Within PET-OMat-S (machine-learned potential), Cd6SSe4Te (space group P3m1) (remark: without LO-TO splitting) is found to have an ω_max(Γ) of 255 cm^-1.
Within r²SCAN+SOC, Sn4C9Si3 (space group P3m1) (ε_biax = +0.8% in the (0001) plane) is found to have a density of states within about 0.4 eV of the Fermi energy of 0.147 states/eV per atom.
SrSnZr2O6 (space group Pmm2) was studied in DFT (PBEsol), where its electron band mass equals 0.74 m_0.
MgCd2ZnS4 (space group I-4) was studied in PET-OMAD-S+D3(BJ) (machine-learned potential), where its formation energy per atom equals -0.92 eV/atom.
Within AM05, KTlCr2F6 (space group Fm-3m) (ε_biax = +3% in the (001) plane) is found to have a maximum atom-resolved spin moment of 3.721 Bohr magnetons, an energy difference ΔE with respect to the unstrained lattice of 9.658 meV/atom and an average of the two in-plane principal stresses (tension taken as positive) of 3.417 GPa.
YScN2 (space group C2/m) (chemically ordered, R-3m) was studied in PET-OMat-S (machine-learned potential), where its relative energy vs. C2/m ordering equals -5.969 meV/atom.
Within DFT-LDA, cubic CsO4Cl (space group F-43m) (+0.5% axial strain in the [110] direction) is found to have an electron band mass of 0.58 m_0.
Within PET-OMat-S (machine-learned potential), HfTiMoN3 (space group P3m1) is found to have a modulus of rigidity (Hill average) of 87.14 GPa, a Hill Young's modulus EH of 234.4 GPa, an elastic stiffness constant C11 of 327.7 GPa, an elastic stiffness constant C12 of 171.5 GPa, an elastic stiffness constant C13 of 234.9 GPa and an elastic stiffness constant C33 of 361.6 GPa.
Within PET-OMAD-S (machine-learned potential), GaP is found to have a modulus of rigidity (Hill average) of 45.00 GPa, a Hill Young's modulus EH of 113.3 GPa, an elastic stiffness constant C11 of 118.9 GPa, an elastic stiffness constant C12 of 58.16 GPa, an elastic stiffness constant C44 of 58.56 GPa and a νH of 0.259. In experiments on it, the shear modulus is 56.5 GPa, the Young's modulus is 140 GPa, the C11 is 140.5 GPa (quoted from Yogurtcu et al. 1981), the C12 is 62 GPa (zincblende, 300 K), the C44 is 70.5 GPa (cubic, single crystal) and the Poisson's ratio is 0.31 (single crystal).
Within GFN1-xTB (tight binding), GaN is found to have a modulus of rigidity (Hill average) of 52.91 GPa, a Hill Young's modulus EH of 134.4 GPa, an elastic stiffness constant C11 of 175.5 GPa, an elastic stiffness constant C12 of 64.33 GPa, an elastic stiffness constant C13 of 49.30 GPa and an elastic stiffness constant C33 of 201.1 GPa. Experimentally, it has a shear modulus of 120 GPa (isotropic average), a Young's modulus of 295 GPa (nanoindentation), a C11 of 390 GPa (298 K), a C12 of 145 GPa (wurtzite), a C13 of 106 GPa (wurtzite, single crystal, bulk) and a C33 of 398 GPa (wurtzite, single crystal, bulk).
Within GW (G0W0 from LDA), Ba2SeS (space group P4/mmm) (ε_biax = +2.4% in the (001) plane) is found to have a calculated direct gap Eg,dir of 3.181 eV.
Within DFT (PBE), Ge5Si7 (space group P3m1) is found to have a formation energy per atom of 0.02 eV/atom.
LiZnF3 (space group Pm-3m) was studied in DFT (PBE), where its density ρ equals 4.467 g/cm³, its mean nearest-neighbor separation equals 1.969 angstrom, its unit cell dimension a equals 3.636 angstrom and its average Zn-site bond length (12 nearest neighbors) equals 2.571 angstrom.
TaCrP8 (space group C2) (ε_biax = +2% in the (001) plane) was studied in PET-OMat-S (machine-learned potential), where its energy difference ΔE with respect to the unstrained lattice equals 12.15 meV/atom and its average of the two in-plane principal stresses (tension taken as positive) equals 5.450 GPa.
HfSiC2 (space group R3m) was studied in MACE-MPA-0 (machine-learned potential), where its lowest optical-branch frequency at the BZ center (negative for an imaginary mode) equals 65.94 cm^-1.
In2PAs (space group Pmn2_1) was studied in PET-OMat-S+D3(BJ) (machine-learned potential), where its Debye temperature from elastic constants equals 258.9 K.